Simulation summary

Within HSE06 hybrid DFT, Cs26B2P6Te7 in P-3 is found to have a calculated least direct gap of 0.99 eV. Experimentally, CdF2 (Fm-3m) has a smallest direct gap of 8.4 eV and a band gap of 8.0 eV (approximate value). cubic CdF2 was studied in HSE06 hybrid DFT, where its calculated least direct gap equals 5.80 eV and its calculated band gap with spin-orbit coupling equals 5.20 eV. Measurements on AlP (phase not stated) find a smallest direct gap of 3.62 eV (77 K). wurtzite AlP was studied in HSE06 hybrid DFT, where its calculated least direct gap equals 3.24 eV. Within r2SCAN+rVV10, Zn2TeS in Pca2_1 is found to have a calculated least direct gap of 2.13 eV. CuBeTiPN4 in I-4 was studied in HSE06 hybrid DFT, where its calculated least direct gap equals 2.83 eV. BiNi3O6 in R-3m was studied in r2SCAN+U+rVV10, where its calculated least direct gap equals 0.21 eV. β-CdUO4 (spin polarization neglected) was studied in r2SCAN meta-GGA, where its calculated least direct gap equals 2.27 eV. La2NiCoO6 in R-3 was studied in r2SCAN meta-GGA, where its calculated least direct gap equals 0.88 eV and its calculated band gap with spin-orbit coupling equals 0.44 eV.